[HSE06] Al2C4Ta5Ti (P3m1, No. 156), Ge_Al (next to 6 Al and 6 Ta), 1 in 8: density of states N(E) averaged over approximately E_F ± 0.4 eV = 0.214 states/eV per atom
[PBEsol] Au2C3S2Se (P-1, No. 2) (remark: doubtful: the cell and its end members may not have kept one structure): Au2C3S3–Au2C3Se3 mixing energy (P-1 endmembers as reference) = -0.091 meV per atom
[PBEsol] C14 Cr2Ti (P6_3/mmc, No. 194): density of states N(E) averaged over approximately E_F ± 0.4 eV = 0.754 states/eV per atom
[PBEsol] MgNb2S4 (Pnnm, No. 58) (remark: without LO-TO splitting): top zone-centre optical mode = 435 1/cm
[optB88-vdW] As2GaIn (Pmm2, No. 25), S_As (next to 3 Ga and 1 In), 1 in 12 (remark: doubtful: it includes the strain energy of another functional's geometry): substitution energy = -0.4 eV
[PET-MAD-S 1.6 (machine-learned potential)] Au4Li3 (Immm): polycrystalline shear modulus in the Voigt-Reuss-Hill approximation = 26.39 GPa, isotropic Young's modulus in the Voigt–Reuss–Hill (VRH) scheme = 70.64 GPa, isotropic Poisson ratio (VRH) = 0.339, longitudinal acoustic velocity (polycrystalline average) = 2.965 km s⁻¹, transverse acoustic velocity v_T in polycrystalline form = 1.465 km s⁻¹, elastic Debye temperature θ_D = 195.9 K
[HISS] half-Heusler DyPtSb: net magnetic moment μ = 1.7 μB per atom
[r²SCAN] AlHf6Mo (I4/mmm, No. 139): V/N = 20 Å³ per atom
[PBEsol] H2InO5P (P-1, No. 2), neutral V_O (site 5 of 5), 36-atom cell: theoretical widest DOS gap near the Fermi level E_F = 3.327 eV, theoretical E_LUMO − E_HOMO = 3.327 eV
[r²SCAN] NiPt8(100) slab (I4/mmm, No. 139), 8.2 Å film (remark: doubtful): vacuum work function = 5.2 eV
[HSE06] CoSe (R-3m): density of states N(E) averaged over approximately E_F ± 0.2 eV = 0.603 states/eV per atom, mean Fermi speed = 4.774 10⁵ m/s
[AM05] chalcopyrite silver aluminum selenide: theoretical band-gap energy = 1.1 eV; vs observed: band gap 2.7 eV (powder, diffuse reflectance)